DFT results

| crystal | space group | method | remark | result | lab value |
|---|---|---|---|---|---|
| ScAlO3 | C2/m | HSE | - | calculated least direct gap 6.37 eV | - |
| TcAlGe | Cmcm | r²SCAN | - | calculated least direct gap 0.81 eV | - |
| SrCaMgSi2O7 | Cmm2 | HSE | - | calculated least direct gap 6.59 eV | - |
| trinickel diborate kotoite | - | HSE | - | calculated least direct gap 5.00 eV; density 4.87 g/cm³; energy above competing phases -15 meV/atom | - |
| LiAgGaAlS4 | I-4 | HSE | - | calculated least direct gap 3.68 eV; density 3.40 g/cm³; energy above competing phases 0 meV/atom | - |
| SiO2 | Ibam | HSE | - | calculated least direct gap 7.82 eV | SiO2 (P42/mnm): optical gap = 8.75 eV (single crystal, 290 K, optical absorption threshold) |
| NaGeP | P63mc | HSE | - | calculated least direct gap 1.98 eV | - |
| PbZnTeO6 | P321 | HSE | - | calculated least direct gap 1.47 eV | - |
| Ge10Se17F6 | C2 | HSE | - | calculated least direct gap 2.37 eV | - |
| Sr3(BO3)2 (strontium orthoborate) | R-3c | r²SCAN | - | calculated least direct gap 5.21 eV | - |
| MoO3 | P4bm | r2SCAN+U | - | calculated least direct gap 2.27 eV | MoO3 (orthorhombic alpha-MoO3, Pnma): smallest direct gap = 3.2 eV (nanostructure, diffuse reflectance spectroscopy) |
| NaYMnWO6 | P-1 | r²SCAN | - | calculated least direct gap 1.38 eV | - |
| NaLiCaZrF8 | C2 | HSE | - | calculated least direct gap 8.62 eV; density 3.50 g/cm³ | - |
| Li2CoN | P-3m1 | HSE | - | calculated least direct gap 0.79 eV | - |
| HgCd2Se3 | Cc | HSE | - | calculated least direct gap 0.93 eV; calculated band gap with spin-orbit coupling 0.81 eV | - |
| RbTlCuNbOTe3 | P21/c | HSE | - | calculated least direct gap 2.01 eV; calculated band gap with spin-orbit coupling 1.79 eV | - |
| KBi3O5 | Pc | HSE | - | calculated least direct gap 3.17 eV | - |
| Cu2Al2SeS3 | C2 | HSE | - | calculated least direct gap 2.86 eV; calculated band gap with spin-orbit coupling 2.86 eV | - |
| KBa2La2(BO3)3Te | C2221 | HSE | - | calculated least direct gap 3.84 eV | - |
| ZnGeO3 (zinc metagermanate) | C2/c | HSEsol | - | calculated least direct gap 4.09 eV; density 5.65 g/cm³; energy above competing phases 55 meV/atom | - |
| CuGaGe2P4 | Pc | HSE | - | calculated least direct gap 1.50 eV; calculated band gap with spin-orbit coupling 1.25 eV | - |
| Cr2Zr2SiO12 | C2/c | HSE | - | calculated least direct gap 3.17 eV | - |
| MgZn3O4 | Pmc21 | HSE | - | calculated least direct gap 2.81 eV | MgZn3O4 (alloy, P63mc): band gap = 3.83 eV (film, optical absorption) |
| Bi2MoO6 | Pca21 | HSE | - | calculated least direct gap 3.25 eV | - |
| BaCu2O2 | I41/amd | HSE | - | calculated least direct gap 2.58 eV | - |
| Nd2MgZnSb2O2 | P-4m2 | HSE | 4f levels left out | calculated least direct gap 1.57 eV; calculated band gap with spin-orbit coupling 0.94 eV | - |
| BaUSiO6 | P42/m | HSE | - | calculated least direct gap 4.09 eV | - |
| LiSn2O3(OH)3 | Cm | HSE | - | calculated least direct gap 4.97 eV | - |
| NaBC | P-6m2 | HSE | - | calculated least direct gap 1.81 eV | - |
| KPbBiTeO6 | P1 | HSE | - | calculated least direct gap 4.01 eV; calculated band gap with spin-orbit coupling 3.49 eV | - |
| NaLaTi2O6 (sodium lanthanum titanate) | C2/m | r²SCAN | - | calculated least direct gap 2.68 eV | - |
| CdCl2 (cadmium dichloride) | R-3m | HSE | - | calculated least direct gap 5.13 eV | band gap = 6.4 eV (single crystal, near-normal-incidence reflectance) |